First-principles data

* Ce2MnSe4 [Pc]: r2SCAN volume 27.2 A^3/atom
* Al3C2N [P-6m2]: r2SCAN volume 11.3 A^3/atom
* Cu20Zn3Be7O40 [P3m1]: r2SCAN volume 9.2 A^3/atom
* Ni2AlZr2N5 [P3m1]: r2SCAN volume 13.1 A^3/atom
* MgFe2O4 [Fd-3m]: r2SCAN+U volume 10.8 A^3/atom; vs measured: volume = 10.43 Å³/atom (diffraction)
* Zn3MnFe8S16 [P-421c]: r2SCAN volume 20.8 A^3/atom
* Ba3MgO4 [P4/nmm]: r2SCAN volume 18.2 A^3/atom
* HfGa [C2/c], without spin polarization: r2SCAN volume 18.6 A^3/atom; vs measured: HfGa (Pbcm): volume = 18.35 Å³/atom (diffraction)
* Cs7(CN)Br6 [P1]: r2SCAN volume 37.5 A^3/atom
* SnV2O5 [C2/c]: r2SCAN+U volume 10.8 A^3/atom
* CaVO2 [R-3m]: r2SCANh volume 11.5 A^3/atom
* Fe8Ge2Si9 [Cmmm]: r2SCAN volume 11.9 A^3/atom
* MgAl2SbAsSe4 [P3m1]: vdW-DF3-opt2 volume 25.6 A^3/atom
* ordered In0.5Ga0.5O [P2_1/m]: r2SCAN volume 14.2 A^3/atom
* Lu3O4 [C2/m]: r2SCAN+rVV10 volume 13.8 A^3/atom
* MgTaO [Cm]: r2SCAN volume 12.3 A^3/atom